DFT results

Mg-Fe-Ag compound MgFeAg2 in Pmma | r2SCAN | volume: 16.3 Å³ per atom
ScSiTe3 in R-3 | HSE06 | calculated least direct gap: 1.83 eV
Ge7O23H18 in R3 | HSE06+D3 | net moment: 0.00 μB per atom
Mn-Co compound Mn2Co3 in R-3m, (10-11) facet | r2SCAN | surface energy: 2.36 J/m²
Mo-Co-Ni-Pt compound Mo2CoNiPt3 in Imm2 | r2SCAN | energy of formation: -0.17 eV per atom
titanium vanadium sulfide TiVS2 in P-3m1 | r2SCAN | volume: 15.7 Å³ per atom
Gd2MoO5 in P63/mmc | r2SCAN | largest atomic moment: 6.82 μB | magnetisation: 0.00 T | lead of parallel spins over the best other order: -2 meV per magnetic atom
ScSnSbS5 in P-1 | r2SCAN+rVV10 | density: 3.90 g/cm³ | energy above competing phases: 74 meV/atom | cohesive energy: 4.15 eV/atom
NiRh2Pd2CdZn4 in P4/mmm | r2SCAN | net moment: 0.00 μB per atom
lanthanum palladium sulfide La2PdS5 in Pc | r2SCAN+rVV10 | volume: 21.8 Å³ per atom
Bi8IrO15 in Cm | r2SCAN | net moment: 0.00 μB per atom
BaMg2Sb2 in P-3m1 | SCAN | calculated band gap: 1.13 eV
Ca3IrO5 in C2/m | r2SCAN | volume: 14.2 Å³ per atom
calcium cobalt oxide Ca3Co2O5 in Pmn2_1 | r2SCAN+U | largest atomic moment: 2.48 μB | magnetisation: 0.00 T | lead of parallel spins over the best other order: -40 meV per magnetic atom
Mn2Co12P7 in P-6 | r2SCAN | bulk modulus: 216 GPa
PaOs3B in Pm-3m | r2SCAN | shear modulus: 145 GPa | Young's modulus: 373 GPa
VPS3 in C2/m | HSE06 | calculated band gap: 2.78 eV
lanthanum yttrium iridium oxide LaYIrO5 in P2_1 | r2SCAN+rVV10 (remark: the magnetic order is undecided) | largest atomic moment: 0.52 μB | magnetisation: 0.12 T | size of the spin polarisation at Fermi level: 100 % | lead of parallel spins over the best other order: 1 meV per magnetic atom
calcium cobalt palladium silicide Ca6CoPd8Si3 in C2/m, double counting: fixed, bands: pbesol, kelvin: 600 | PBEsol+DMFT at 600 K with a fixed double counting | magnetic ions' share of the states at the poorer edge of the gap by DMFT, taken as 0 if there is no gap or a wide band sets it: 0.00 %
Y2MoO5 in P-1 | r2SCAN | density: 5.66 g/cm³ | energy above competing phases: 10 meV/atom | cohesive energy: 6.77 eV/atom
hafnium iron boride HfFeB2 in Pnma | r2SCAN | calculated band gap: 0.00 eV
Na2Ni2(SO4)3 in C2/c | r2SCAN+U | calculated band gap: 4.38 eV
La2SiO4 in P2_1 | r2SCAN | volume: 16.6 Å³ per atom
Ca4TiO5 in R-3m | r2SCAN+U | volume: 13.0 Å³ per atom
magnesium iron oxide Mg8Fe2O11 in P-1 | r2SCAN | bulk modulus: 156 GPa
Li3WO4(OH) in Cc | HSE06 | calculated band gap: 4.31 eV
VO in Pmmn, transition: Néel | r2SCAN+U fit to orders | mean-field Néel temperature by the fit to orders: 1163 K | Curie-Weiss temperature by the fit to orders: -2249 K | magnon bandwidth by the fit to orders: 222 meV | magnon speed by the fit to orders: 62.6 km/s
TaMnFe2OsGe(110) in Cmc2_1 | r2SCAN+rVV10 | work function: 4.66 eV
Ni3O4 in Cmmm | a test of r2SCAN+U's magnetic order (no splitting calculated) (remark: not an altermagnet) | mean altermagnetic splitting in HSE06: 0.000 eV
strontium nickel fluoride SrNiF6 in R-3 | r2SCAN | volume: 13.4 Å³ per atom [experiment: SrNiF6 (R-3m): volume 12.02 Å³/atom (diffraction)]
iron titanium oxide Fe2TiO5 in C2/m | r2SCAN+U (remark: without LO-TO splitting) | top optical phonon: 790 cm⁻¹
gadolinium hafnium oxide Gd2HfO5 in Cmcm | r2SCAN | largest atomic moment: 6.83 μB | magnetisation: 0.00 T | lead of parallel spins over the best other order: -4 meV per magnetic atom